Calculated properties

Within r²SCAN, Ca4BiTe2I (I4/mmm, tetragonal) (remark: doubtful) is found to have a mean electron mass of 0.36 electron masses.

Within r²SCAN, Cu2ZnSiS4 (Pc) (+0.75% biaxial strain in the (001) plane) is found to have a volume of 18.1 Å³ per atom. When unstrained Cu2ZnSiS4 (Pmn21) is measured, the volume is 18.26 Å³/atom (296 K, diffraction).

SrCuO6I (P312, trigonal) was studied in r²SCAN, where its largest spin moment on one atom equals 1.018 μB.

TaAgCu4 (F-43m) was studied in EAM (force field), where its volume equals 13.6 Å³ per atom.

Within PBEsol+DMFT, Ag2PdSn (Amm2, orthorhombic) (cell parameters taken from Ag2InSn) is found to have a calculated band gap of 0.00 eV.

cubic perovskite CsHgF3 (Pm-3m, cubic) (-3.6% biaxial strain parallel to (111), zero out-of-plane strain) was studied in r²SCAN, where its energy relative to the unstrained cell equals 24.93 meV/atom and its mean in-plane stress, positive in tension equals -5.694 GPa.

Y6Zn4AlGa (C2/m) was studied in PET-OMAD-S (machine-learned potential) (remark: without LO-TO splitting), where its top optical phonon equals 252 cm⁻¹.

NaMgCuSe2 (P2/c, monoclinic) was studied in rev-vdW-DF2, where its calculated smallest direct gap equals 2.116 eV.

C2H2O4 (P21/c) (at 4 GPa) was studied in r²SCAN+D3(BJ), where its lowest optical phonon at the zone centre (negative if imaginary) equals 109.2 cm⁻¹.

Hf3TiC2Si2 (P3m1, trigonal) was studied in HSE06, where its calculated band gap equals 0.00 eV.

SiGe3C4 (Pm, monoclinic) was studied in r²SCAN, where its energy of formation equals 0.88 eV per atom.

ScTlSnBr6 (P312, trigonal) (+0.75% uniaxial deformation along [1-100]) was studied in HSE06, where its calculated smallest direct gap equals 3.653 eV.

Within PBEsol, CsKZnSiTe4 (I222, orthorhombic) is found to have a hole mass (harmonic mean over directions) of 0.480 m_e, a shear modulus (Hill average) of 9.54 GPa, a Young's modulus (Hill average) of 24.60 GPa, a highest zone-centre vibration of the computed cell of 348.9 cm⁻¹, an energy of mixing from Cs2ZnSiTe4 and K2ZnSiTe4 in the I-42m structure of 9.749 meV/atom and a Poisson's ratio (Hill average) of 0.289.

NaCO3 (R-3c) was studied in HSE06 (remark: without LO-TO splitting), where its top optical phonon equals 1467 cm⁻¹.

Ba2Ga2Al2Se5S3 (P1, triclinic) was studied in LDA (remark: doubtful: it includes the strain energy of another functional's geometry), where its energy of formation equals -1.26 eV per atom.

RbCdYBr3Cl3 (P1, triclinic) was studied in HSE06, where its calculated band gap equals 4.82 eV.

Within AFQMC, BeCdSe2 (P-4m2, tetragonal) is found to have a cohesive energy of 3.249 eV/atom.

VPdGeSi (Pmn2_1, orthorhombic) was studied in HISS, where its density of states within about 0.2 eV of the Fermi level equals 0.303 states/eV per atom.

Au2HgSiTe4 (I-42m, tetragonal) was studied in PBEsol, where its energy of formation equals -0.02 eV per atom.

Y2ScInN4 (P4mm, tetragonal) (+1% isotropic strain within the (001) plane) was studied in LDA, where its calculated smallest direct gap equals 0.387 eV.

α-beryllium diiodide was studied in r²SCAN+rVV10, where its volume equals 34.2 Å³ per atom. In the lab, BeI2 (Ibam) shows a volume of 34.29 Å³/atom (diffraction).

WTi3N4 (P3m1) was studied in HSE06, where its density of states within about 0.2 eV of the Fermi level equals 0.482 states/eV per atom, its shear modulus (Hill average) equals 22.45 GPa, its Young's modulus (Hill average) equals 65.28 GPa, its elastic constant C11 equals 288.4 GPa, its elastic constant C12 equals 191.8 GPa and its elastic constant C13 equals 205.1 GPa.

MgSiAsP (I2_12_12_1, orthorhombic) was studied in PBEsol, where its transverse speed of sound in a polycrystal equals 3.129 km/s and its elastic Debye temperature equals 372.3 K.

Ti2Rh (I4/mmm, tetragonal) was studied in rMS-RPBEl, where its volume equals 15.3 Å³ per atom.